At the PBE level, aluminium nitride (AlN) (+2% [11-20] uniaxial strain) shows a ⟨ε⊥⟩ of -0.499 %.

According to rigid-ion Morse (force field), ideal beta-cristobalite GeO2 (Fd-3m) (+2% biaxial strain in the (110) plane) has a cell volume per atom of 21.2 Å^3/atom. In experiments on unstrained GeO2 (P42/mnm), the volume is 9.21 Å³/atom (diffraction).